crystal	symmetry	case	lab value	method	remark	result
PtRhCu2	I-4m2	fixed PtAgCu2 cell	-	PBEsol	-	density of states within about 0.2 eV of the Fermi energy 1.243 states/eV per atom; mean Fermi speed 1.913 10⁵ m/s; spin polarization near the Fermi level -16.17 %; largest on-site spin moment 0.440 μ_B; orientationally averaged unscreened plasma frequency 3.750 eV; in-plane Drude plasma frequency 3.914 eV
TaWTi2	F-43m	-	-	r2SCAN	-	density of states within about 0.2 eV of the Fermi energy 1.030 states/eV per atom; mean Fermi speed 4.435 10⁵ m/s; spin polarization near the Fermi level 23.68 %; largest on-site spin moment 0.975 μ_B
CrB-type NbB	Cmcm	+1% [010] uniaxial strain	-	PBEsol	-	density of states within about 0.2 eV of the Fermi energy 0.243 states/eV per atom; mean Fermi speed 5.913 10⁵ m/s; orientationally averaged unscreened plasma frequency 4.880 eV; direction-averaged ρλ 13.75 10⁻¹⁶ Ω m²; strain energy 1.707 meV per atom; axial stress under uniaxial loading (tensile positive) 4.802 GPa
Ta2CoNi	Pmmm	fixed W2CoNi cell	-	PBEsol	-	density of states within about 0.2 eV of the Fermi energy 0.827 states/eV per atom; mean Fermi speed 4.371 10⁵ m/s; orientationally averaged unscreened plasma frequency 6.522 eV; direction-averaged ρλ 6.204 10⁻¹⁶ Ω m²
HfZrTi2N2	Amm2	-	-	r2SCAN	-	density of states within about 0.2 eV of the Fermi energy 0.447 states/eV per atom; orientationally averaged unscreened plasma frequency 3.690 eV; direction-averaged ρλ 14.83 10⁻¹⁶ Ω m²
Nb	-	at a pressure of 6 GPa	Nb (Im-3m) at ambient pressure: plasma energy 7.21 eV (from infrared Drude fit, optical), product of resistivity and mean free path 3.7 10⁻¹⁶ Ω m² (the empirical constant of Goodman and Kuhn)	r2SCAN	-	density of states within about 0.2 eV of the Fermi energy 1.409 states/eV per atom; mean Fermi speed 6.034 10⁵ m/s; orientationally averaged unscreened plasma frequency 9.553 eV; direction-averaged ρλ 3.875 10⁻¹⁶ Ω m²
cubic LaH2	-	-1% (001) biaxial strain	-	WC	-	density of states within about 0.2 eV of the Fermi energy 0.316 states/eV per atom; mean Fermi speed 5.098 10⁵ m/s
RhRu5	P-6m2	-	-	PBE	-	density of states within about 0.2 eV of the Fermi energy 0.885 states/eV per atom
CsCl-type MgPd	-	-	-	optB86b-vdW	-	density of states within about 0.2 eV of the Fermi energy 0.450 states/eV per atom; mean Fermi speed 7.970 10⁵ m/s; orientationally averaged unscreened plasma frequency 7.716 eV; direction-averaged ρλ 7.954 10⁻¹⁶ Ω m²
EuGe2-type BaSi2	-	-	-	r2SCAN	-	density of states within about 0.2 eV of the Fermi energy 0.288 states/eV per atom; mean Fermi speed 5.861 10⁵ m/s; orientationally averaged unscreened plasma frequency 3.468 eV; in-plane Drude plasma frequency 3.697 eV; unscreened plasma frequency along c 2.956 eV; direction-averaged ρλ 27.48 10⁻¹⁶ Ω m²
TaW2Nb	F-43m	on the lattice of TaW2Mo	-	r2SCAN	-	density of states within about 0.2 eV of the Fermi energy 0.644 states/eV per atom; mean Fermi speed 7.289 10⁵ m/s; orientationally averaged unscreened plasma frequency 8.191 eV; direction-averaged ρλ 6.331 10⁻¹⁶ Ω m²
B2 AuY	Pm-3m	-	-	r2SCAN	-	density of states within about 0.2 eV of the Fermi energy 0.531 states/eV per atom; mean Fermi speed 6.765 10⁵ m/s; orientationally averaged unscreened plasma frequency 5.520 eV; direction-averaged ρλ 12.21 10⁻¹⁶ Ω m²
B2 RuAl	Pm-3m	+0.8% uniaxial strain along [110]	-	PBEsol	-	density of states within about 0.2 eV of the Fermi energy 0.775 states/eV per atom; mean Fermi speed 5.666 10⁵ m/s; orientationally averaged unscreened plasma frequency 7.881 eV; direction-averaged ρλ 5.500 10⁻¹⁶ Ω m²; strain energy 0.822 meV per atom; axial stress under uniaxial loading (tensile positive) 2.437 GPa
WSi	Pm-3m	-	-	optB88-vdW	-	density of states within about 0.2 eV of the Fermi energy 1.076 states/eV per atom; mean Fermi speed 4.526 10⁵ m/s
AgSn3	P-6m2	-	-	PBE	-	density of states within about 0.2 eV of the Fermi energy 0.454 states/eV per atom
NbRuPtIr	P4mm	-	-	r2SCAN	-	density of states within about 0.2 eV of the Fermi energy 0.663 states/eV per atom; mean Fermi speed 4.357 10⁵ m/s
YRh2Ge2	I4/mmm	-	-	r²SCAN+rVV10	-	density of states within about 0.2 eV of the Fermi energy 0.440 states/eV per atom
kotulskite (PdTe)	P63/mmc	+1.5% biaxial strain in the (0001) plane, other dimensions held	-	RPBE+SOC	-	density of states within about 0.2 eV of the Fermi energy 0.523 states/eV per atom; mean Fermi speed 5.405 10⁵ m/s
ZrHfC2	P4/mmm	fixed ZrTaC2 cell	-	SCAN	-	density of states within about 0.2 eV of the Fermi energy 0.118 states/eV per atom
Na2Zn	I4/mcm	fixed Na2Au cell	-	r2SCAN	-	density of states within about 0.2 eV of the Fermi energy 0.374 states/eV per atom; orientationally averaged unscreened plasma frequency 6.213 eV; in-plane Drude plasma frequency 4.963 eV; unscreened plasma frequency along c 8.159 eV; direction-averaged ρλ 12.87 10⁻¹⁶ Ω m²; ρλ figure of merit for basal-plane transport 17.76 10⁻¹⁶ Ω m²
α-Sn	Fd-3m	-	-	r2SCAN	doubtful	density of states within about 0.2 eV of the Fermi energy 0.030 states/eV per atom
δ-AuSn	P63/mmc	-1.6% (11-20) biaxial strain	-	PBEsol	-	density of states within about 0.2 eV of the Fermi energy 0.329 states/eV per atom; mean Fermi speed 11.32 10⁵ m/s; orientationally averaged unscreened plasma frequency 7.398 eV; direction-averaged ρλ 10.85 10⁻¹⁶ Ω m²; strain energy 4.801 meV per atom; mean in-plane stress σ∥ (positive = tensile) -2.203 GPa
CaRu2P2	I4/mmm	on the lattice of CaNi2P2	-	PBEsol	-	density of states within about 0.2 eV of the Fermi energy 0.316 states/eV per atom; orientationally averaged unscreened plasma frequency 4.763 eV; in-plane Drude plasma frequency 4.362 eV; unscreened plasma frequency along c 5.477 eV; direction-averaged ρλ 14.21 10⁻¹⁶ Ω m²; ρλ figure of merit for basal-plane transport 16.93 10⁻¹⁶ Ω m²
TaNbB2	P4/mmm	-	-	BLYP	-	density of states within about 0.2 eV of the Fermi energy 0.204 states/eV per atom; mean Fermi speed 5.356 10⁵ m/s
Ti3CN2	I4/mmm	on the lattice of Zr3CN2	-	PBEsol	-	density of states within about 0.2 eV of the Fermi energy 0.458 states/eV per atom; orientationally averaged unscreened plasma frequency 4.775 eV; in-plane Drude plasma frequency 5.510 eV; unscreened plasma frequency along c 2.774 eV; direction-averaged ρλ 10.70 10⁻¹⁶ Ω m²; ρλ figure of merit for basal-plane transport 8.318 10⁻¹⁶ Ω m²
alpha-Zr	P63/mmc	under uniaxial strain of +2.4% in the [11-20] direction, other dimensions fixed	-	PBEsol	-	density of states within about 0.2 eV of the Fermi energy 1.036 states/eV per atom; orientationally averaged unscreened plasma frequency 4.070 eV; direction-averaged ρλ 13.16 10⁻¹⁶ Ω m²; strain energy 5.352 meV per atom; axial stress under uniaxial loading (tensile positive) 3.087 GPa
alpha-NiS	-	-	-	r2SCAN	-	density of states within about 0.2 eV of the Fermi energy 0.626 states/eV per atom; GH 16.28 GPa; E_VRH 47.09 GPa; elastic constant C11 189.0 GPa; elastic constant C12 150.1 GPa; elastic constant C13 104.0 GPa
B2 MgAg	-	-	-	PBE	-	density of states within about 0.2 eV of the Fermi energy 0.288 states/eV per atom; mean Fermi speed 12.61 10⁵ m/s
W5Nb3	R32	-	-	AM05	-	density of states within about 0.2 eV of the Fermi energy 0.774 states/eV per atom
Ta	Im-3m	at 1.5 GPa	Ta (Im-3m) at ambient pressure: plasma energy 7.2 eV (295 K, Drude fit)	optB88-vdW	-	density of states within about 0.2 eV of the Fermi energy 1.361 states/eV per atom; mean Fermi speed 5.936 10⁵ m/s; orientationally averaged unscreened plasma frequency 8.959 eV; direction-averaged ρλ 4.154 10⁻¹⁶ Ω m²
Ti	P6/mmm	at 12 GPa	Ti (P63/mmc) at ambient pressure: plasma energy 2.52 eV (Drude fit by eye to infrared optical constants)	PBEsol	-	density of states within about 0.2 eV of the Fermi energy 0.916 states/eV per atom; mean Fermi speed 2.568 10⁵ m/s; orientationally averaged unscreened plasma frequency 3.845 eV; in-plane Drude plasma frequency 3.820 eV; unscreened plasma frequency along c 3.896 eV; direction-averaged ρλ 11.25 10⁻¹⁶ Ω m²
TaNbRu2	P4/mmm	-	-	rev-vdW-DF2	-	density of states within about 0.2 eV of the Fermi energy 0.896 states/eV per atom; mean Fermi speed 3.890 10⁵ m/s